[PBEsol] CdGeH3F3 (Pmmm): mean atomic volume = 14.4 Å³ per atom
[PET-OMat-S (machine-learned potential)] CrMn2GaN (P4/mmm), -2% biaxial strain in the (001) plane: total energy per atom referenced to zero strain = 9.657 meV per atom, average in-plane stress (tensile positive) = -7.819 GPa
[PBE] Sc4YN5 (R-3m): crystal density = 4.627 g/cm³, mean nearest-neighbor separation = 2.290 Å, unit-cell parameter a = 3.252 Å, unit-cell parameter c = 39.82 Å, mean Y-site bond distance (CN = 6) = 2.377 Å
[GW (G₀W₀@PBE)] α-BiBO, -2.4% uniaxial strain along [001]: computed E_gap = 5.75 eV; vs observed: unstrained BiB3O6 (C2): band gap 4.55 eV (single crystal)